DFT results

1. KNaNi2O4 (space group C2/m, monoclinic), start: r²SCAN: spin-polarised G₀W₀@r²SCAN (with PBE+U's spin-orbit coupling added) spin–orbit-corrected G₀W₀(r²SCAN) bandgap 1.17 eV, CBM exchange splitting Δ_ex (G₀W₀/r²SCAN + SOC) 0.00 eV, onset of unoccupied d states measured from the conduction band bottom (G0W0+SOC, r2SCAN starting point) 0.00 eV
2. PdInSn (space group F-43m): r2SCAN calculated density 8.52 g/cm3, decomposition energy ΔE_d (compound minus competing phases) -17 meV/atom, cohesive energy of the solid 3.69 eV per atom, Fermi-level density of states 0.33 per eV per atom
3. CeNi3Si2 (space group Cmmm, orthorhombic): r2SCAN cell volume per atom 13.8 Å³/atom
4. Ba5(O2)4(OH)2 (space group P1, triclinic): r2SCAN bulk modulus 64 GPa
5. Tb3HO4 (space group P-6m2, hexagonal): r2SCAN cell volume per atom 13.5 Å³/atom
6. HgNiF5 (space group Immm): r²SCAN+U total magnetic moment per atom 0.14 μ_B/atom
7. MgAl2S4 (space group I-4, tetragonal): PBE cell volume per atom 22.6 Å³/atom [experiment: MgAl2S4 (Pnma): volume 19.10 Å³/atom (diffraction)]
8. K3BP2 (space group R-3m): HSE06 theoretical VBM–CBM gap 2.37 eV
9. La3MnON4 (space group I4/mcm, tetragonal): PBE largest atom-resolved magnetic moment 1.11 Bohr magnetons, saturation magnetisation μ_0M_s 0.00 T, absolute value of the spin polarization at E_F 0.0 %, FM stabilisation energy against the most favourable competing order -38.1 meV per magnetic atom
10. Na3AgSe2 (space group R-3c, rhombohedral): HSE06 theoretical VBM–CBM gap 2.67 eV
11. CsCuFeF6 (space group P41, tetragonal): r2SCAN calculated density 4.35 g/cm3, decomposition energy ΔE_d (compound minus competing phases) -12 meV/atom, cohesive energy of the solid 4.12 eV per atom
12. RbNdBeO3 (space group P63/mmc, hexagonal), compare: mixture: LDA against the same mixture ΔE_LDA vs. competing-phase mixture 98 meV/atom
13. TlMnFeSe3 (space group C2221, orthorhombic): r2SCAN calculated density 5.72 g/cm3, cohesive energy of the solid 3.52 eV per atom
14. N2S3O (space group P1, triclinic): PBE0 PBE0 band gap 3.34 eV
15. Pd8B (space group P-3m1, trigonal): r2SCAN shear modulus 45 GPa, Young modulus 126 GPa
16. In2ZrBr6 (space group Fm-3m): r²SCAN+rVV10 cell volume per atom 31.5 Å³/atom
17. Rb3ZrF7 (space group Fmm2, orthorhombic), no spin: PBE0 heat of formation -3.42 eV per atom
18. KSbF6 (space group R-3, rhombohedral): PBE0 theoretical VBM–CBM gap 8.85 eV
19. Pb2MgCdO6 (space group R3, rhombohedral): HSE06 theoretical minimum direct energy gap 1.79 eV
20. Nb3Sb2Te5 (space group I-43m, cubic): r²SCAN+rVV10 cell volume per atom 23.9 Å³/atom
21. NiMnSnO4 (space group Imma, orthorhombic): r²SCAN+U calculated density 5.80 g/cm3, decomposition energy ΔE_d (compound minus competing phases) 117 meV/atom
22. CrSbO3 (space group R-3): r²SCAN+U cell volume per atom 15.5 Å³/atom
23. SrLa2MnS5 (space group I4/mcm, tetragonal): r2SCAN heat of formation -2.15 eV per atom
24. Sc3Os2Si3 (space group Cmcm, orthorhombic): r2SCAN total magnetic moment per atom 0.00 μ_B/atom
25. Rb2NaVO4 (space group P21/m, monoclinic), gap: HSE06: the Bethe-Salpeter equation (on r²SCAN's bands, from HSE06's gap) excitation energy of the lowest bright exciton (using the HSE06 band gap) 3.05 eV
26. KMnF4 (space group P-1): r²SCAN+U+rVV10 heat of formation -2.90 eV per atom
27. K2NaAlH6 (space group Fm-3m, cubic): PBE bulk modulus 27 GPa
28. Os2ReS4Cl3 (space group I4/m): PBE calculated density 4.10 g/cm3, decomposition energy ΔE_d (compound minus competing phases) -28 meV/atom, cohesive energy of the solid 4.66 eV per atom
29. Be4In5Ir3S16 (space group R-3m, rhombohedral): r²SCANh cell volume per atom 18.3 Å³/atom
30. Fe3AlO6 (space group R3, rhombohedral): r2SCAN heat of formation -2.06 eV per atom
31. Mn7S2Cl10 (space group P-3m1, trigonal): r²SCAN+U+rVV10 calculated density 3.23 g/cm3, decomposition energy ΔE_d (compound minus competing phases) 1 meV/atom
32. PCl3 (space group P63, hexagonal): r²SCAN+D4 calculated density 1.91 g/cm3, decomposition energy ΔE_d (compound minus competing phases) 11 meV/atom